Formula, Space group, System, Method, Remark, Theoretical energy band gap [eV], measured
RuAg2O2F4, C2/m, -, TPSSh, -, 1.57, -
In4AlP4Sb, Imm2, -, r2SCAN, -, 0.69, -
Cs2SiH6, Fm-3m, -, DD-r2SCANH, -, 4.70, -
TlGaSTe, P3m1, "+3% biaxial strain in the (0001) plane, other dimensions held", HSE06+D3(BJ), -, 0.00, -
MgGa2Se4, R3m, -, LAK, -, 0.53, "MgGa2Se4 (defect chalcopyrite-like, tetragonal, I-4): band gap 2.96 eV (powder, 300 K, UV-Vis-NIR diffuse reflectance)"
Cu4NiSi2S7, C2, at 6 GPa, r2SCAN, -, 0.00, -
NbS2, I4_1/a, -, vdW-DF-C09, doubtful: the gap is so narrow that the bands may be crossed or inverted, 0.12, "NbS2 (P63/mmc): band gap 0 eV (a metal, no gap)"
Au2ZnSiSe4, Pmn2_1, -, PBEsol, -, 0.73, -
Ga3B2As4Sb, Cm, -, GW (G0W0 from r2SCAN), -, 1.24, -
La2MoO6, I-42m, 12 GPa, EV93, -, 3.61, "La2MoO6 (I-42m) at ambient pressure: band gap 3.65 eV (powder, absorption edge from reflection spectrum)"
Nb3Cu4, I4/mmm, -, PBEsol+DMFT, -, 0.00, -
Sn5Se2I6, C2/m, -, r2SCAN+rVV10, -, 1.49, -